Ti5Si3 (space group P63/mcm), Nb substituting for Ti (8-fold site), 1 in 20 / DFT-r2SCAN / substitution energy: 0.22 eV
2H β-CuCNS, Br replacing N, substitution level 1/8 / SCAN+rVV10 / calculated max. energy gap near EF: 1.094 eV / calculated electronic gap between occupied and empty levels: 1.094 eV; vs expt.: undoped CuCNS (P63mc): band gap 3.6 eV
trigonal Sr3Pb2Nb4O15 (space group P3m1) / mBEEF (remark: doubtful) / harmonic average of the effective mass of holes over crystal directions: 1.812 m0
triclinic ZrSc17As6P9S3 (space group P1) / HISS / DOS within ~0.4 eV of EF: 0.178 states/eV per atom